First-principles data

[r2SCAN meta-GGA] GaAlO3 [R32]: bulk modulus B_0 = 246 GPa
[DFT (PBEsol)] ruthenium aluminide [R-3m], biaxially strained by -1.5% in the (111) plane: a-axis length = 4.145 angstrom, lattice constant c = 5.208 angstrom
[HSE06@PBE] Sn3GeO8 [Pmmm], N_O (site 4 of 4), on 1 of 16 sublattice sites: theoretical width of the largest electronic gap close to E_F = 2.420 eV, theoretical energy gap between occupied and unoccupied states = 2.420 eV, net μ_spin per cell = 1 Bohr magnetons, largest on-site spin moment = 0.299 Bohr magnetons
[DFT-LDA] Sn4SSe7 [Pm], I substituting for Se (site 4 of 7), 1 in 14 (remark: doubtful: it includes the strain energy of another functional's geometry): energy of substitution = -0.40 eV
[DFT (PBEsol)] Pb3S2Se [P-3m1], (11-20) surface, 4.2 Å thick film: electron affinity = 3.18 eV
[DFT (PBEsol)] L12 FeNi3 [Pm-3m]: DOS within ~0.4 eV of E_F = 0.848 states/eV per atom, degree of spin polarisation around E_F = -57.78 %, G_VRH = 113.2 GPa, Hill-averaged Young's modulus = 291.4 GPa, C11 = 323.2 GPa, C12 = 180.6 GPa; vs experiment: C11 = 246 GPa (298 K), C12 = 148 GPa (298 K)
[r2SCAN+D4] Sb2Se3 [Pnma], sheet, 2 layers: ionization potential = 5.13 eV; vs experiment: Sb2Se3 (orthorhombic, Pbnm setting, Pnma): ionisation energy = 5.13 eV ((100) face, XPS valence band edge and secondary electron cut-off)
[DFT-LDA] lithium niobite (LiNbO2): theoretical width of the largest electronic gap close to E_F = 1.674 eV, theoretical energy gap between occupied and unoccupied states = 1.674 eV